DFT results

| compound | symmetry | system | method | remark | result | measured |
|---|---|---|---|---|---|---|
| Ag2IBr | Imm2 | - | PBE+D3 | - | energy of formation -0.4 eV/atom | - |
| Br₂Cs₂F₄Zr | #123 | +2% strain applied along the [001] axis | PBEsol | - | theoretical band gap 0.0 eV | - |
| Hf₂O₈SiW | #3 | - | MS2 | - | volume 11 Å³/atom | - |
| Pb2Ge5C | P3m1 | - | MACE-MPA-0 (machine-learned potential) | - | energy of formation 0.5 eV/atom | - |
| zinc-blende GeSn | - | -1% strain applied along the [111] axis | CHGNet 0.3.0 (machine-learned potential) | - | energy relative to the unstrained cell -0.031 meV/atom; uniaxial stress, positive in tension 0.110 GPa | - |
| Ge₂Ir₃Ni₅Si₆ | #6 | - | PBE | - | lattice constant a 5.290 Å; lattice constant b 3.481 Å; lattice constant c 11.82 Å; density 9.028 g/cm³; mean distance to the nearest neighbour 2.346 Å; β of the conventional cell 90.19 ° | - |
| MoW₃ | #65 | - | PBEsol | - | density of states within about 0.2 eV of the Fermi level 0.497 states/eV per atom; mean Fermi velocity 7.509 10⁵ m/s; Drude plasma energy (mean over directions) 7.811 eV; resistivity times mean free path, ρλ (mean over directions) 7.489 10⁻¹⁶ Ω m² | - |
| Hf₂MgO₆Zn | #146 | - | PBE | - | mean electron mass 0.44 m_e | - |
| HNaO | #160 | - | SevenNet-0 (machine-learned potential) | - | volume 11 Å³/atom | HNaO (P21/m): volume 10.98 Å³/atom (diffraction) |
| Al₃AsPSb | #156 | - | PET-OMat-S (machine-learned potential) | without LO-TO splitting | top optical phonon 408 cm-1 | - |
| Mo₄S₁₀W | #8 | (100) in-plane biaxial strain of +3% | GLLB-SC | doubtful | mean electron mass 0.58 m_e | - |
| Co₄Cu₂Ho₂P₅ | #139 | - | PBE | - | volume 14 Å³/atom | - |
| wurtzite MgTe | P63mc | at 2 GPa | LDA | - | theoretical band gap 2.5 eV | MgTe (β, wurtzite, P63mc) at ambient pressure: band gap 3.49 eV (direct) |
| MgS₄Zn₃ | #25 | (001) in-plane biaxial strain of +2% | PBE | - | mean electron mass 0.19 m_e | - |
| cubic BaTiO3 | Pm-3m | -0.8% uniaxial strain along [110] | rigid-ion Morse (force field) | - | lowest optical phonon at the zone centre (negative if imaginary) 190.8 cm⁻¹ | - |
| SSb₂SeTe | - | 2D slab, +3% in-plane biaxial strain | PBE | doubtful | electron affinity 4.6 eV | - |
| BeKN | #64 | - | vdW-DF2 | doubtful | hole mass (harmonic mean over directions) 1.268 m_e | - |
| Co₂FeTe₄ | #12 | at p = 10 GPa | PBE | - | longest distance from Te to its first shell of neighbours 2.591 Å; change in volume -9.517 % | - |
| AlN₂Sc | #33 | (100) in-plane biaxial strain of -2.25% | PBEsol | without LO-TO splitting | top optical phonon 749 cm-1 | - |
| macedonite (O₃PbTi) | - | - | r2SCAN | - | lowest optical phonon at the zone centre (negative if imaginary) 96.58 cm⁻¹ | - |
| WMoS2Se2 | P3m1 | - | PBE+D3(BJ) | - | mean electron mass 0.55 m_e | - |
| Ge₃Hf₃N₈ | #166 | - | PET-OMAD-S+D3(BJ) (machine-learned potential) | - | lowest optical phonon at the zone centre (negative if imaginary) 56.13 cm⁻¹ | - |
| Hf₃O₈Zr | #25 | (100) in-plane biaxial strain of +0.75% | PBEsol | doubtful | hole mass (harmonic mean over directions) 1.181 m_e | - |
| AgO₃Ta | #167 | - | HSE06@PBE | - | theoretical band gap 3.8 eV | - |
| Te | #221 | at p = 3 GPa | PBEsol | - | density of states within about 0.2 eV of the Fermi level 0.548 states/eV per atom | - |
| CNTiW | #160 | - | r2SCAN | - | lattice constant a 3.046 Å; lattice constant c 15.07 Å; density 10.60 g/cm³; mean distance to the nearest neighbour 2.129 Å; shortest distance from C to its first shell of neighbours 2.092 Å; longest distance from C to its first shell of neighbours 2.125 Å | - |
| HgIn₂S₄ | #111 | - | PBE | doubtful | static permittivity 13 | - |
| tetragonal Si₂W | - | - | rSCAN | - | volume 13 Å³/atom | volume 13.48 Å³/atom (diffraction) |
| TaTe₄W | - | 2D slab | r2SCAN | - | work function 5.0 eV | - |
| NbO₄V | #51 | +3% strain applied along the [010] axis | HSE06 | - | net moment 0.3 μB/atom | - |
| MoNbSi₆Ti | #3 | (001) in-plane biaxial strain of -1.2% | PBEsol | - | lattice constant a 4.635 Å; lattice constant b 6.415 Å; lattice constant c 4.702 Å; density 5.520 g/cm³; mean distance to the nearest neighbour 2.505 Å; shortest distance from Nb to its first shell of neighbours 2.566 Å | - |
| AlGa₂N₄Y | #6 | - | PET-OMAD-S (machine-learned potential) | - | shear modulus (Hill average) 61.48 GPa; Young's modulus (Hill average) 163.0 GPa | - |